r2SCAN+rVV10 run on CdNbI₄ (C2/m, #12) finished: average volume per atom = 33.6 Å³/atom
HSE06 run on RhCdTlI₆ (P312, #149) finished: average volume per atom = 40.3 Å³/atom
PBE0 run on Ga₇P₂As₂Sb₃ (R3m, #160) finished: average volume per atom = 24.6 Å³/atom
HSE06 run on ZnPtBa (P6₃/mmc, #194), ε_[112̄0] = +2%, uniaxial finished: average volume per atom = 26.6 Å³/atom
vdW-DF-cx run on C49 TiSi2 (Cmcm) finished: average volume per atom = 14.1 Å³/atom; vs measured: TiSi2 (Fddd): volume 14.14 Å³/atom (diffraction)
Stillinger-Weber (force field) run on ZnCdSeTe (I2₁2₁2₁, #24), 8 GPa finished: average volume per atom = 25.1 Å³/atom
PBEsol run on PtSrAs (P6₃/mmc, #194) finished: average volume per atom = 23.1 Å³/atom
r²SCAN run on BaMgO2 (P4/nmm), at 4 GPa finished: average volume per atom = 14.5 Å³/atom
revTPSS run on A15 Cr₃Si, -3.6% (001) biaxial strain finished: average volume per atom = 10.5 Å³/atom; vs measured: unstrained Cr3Si (Pm-3n): volume 11.81 Å³/atom (diffraction)
HSEsol run on Pt₃PdNi₄ (I4/mmm, #139) finished: average volume per atom = 13.2 Å³/atom
PBEsol run on Ga₂Te₃ (I4₁md, #109) finished: average volume per atom = 34.5 Å³/atom
r²SCAN run on Sr₂Ba₂AsSbBr₂ (P2/m, #10) finished: average volume per atom = 38.5 Å³/atom